When Co2Al3 (#164) is calculated with PBEsol, the volume is 13 Å^3/atom. When HfMnRuRh (#216) is calculated with HSE06, the volume is 16 Å^3/atom. When WPtAu (P4/nmm) is calculated with vdW-DF3-opt1, the volume is 16 Å^3/atom. We ran SevenNet-0 (machine-learned potential) on CaAl2Ge2 (P-3m1) and found that its volume is 22 Å^3/atom. Measurements on it find a volume of 21.68 Å³/atom (293 K, diffraction). We ran r2SCAN on Zr3WN4 (#25) and found that its volume is 11 Å^3/atom. When monoclinic wolframite-type CuWO4 is calculated with HISS (remark: not the ground state), the volume is 11 Å^3/atom. In the lab, CuWO4 (P-1) shows a volume of 11.10 Å³/atom (diffraction). We ran GFN1-xTB (tight binding) on GaAl3P3Sb (Amm2) and found that its volume is 22 Å^3/atom. When Sc2SnSeS3 (#8) is calculated with PBEsol, the volume is 24 Å^3/atom.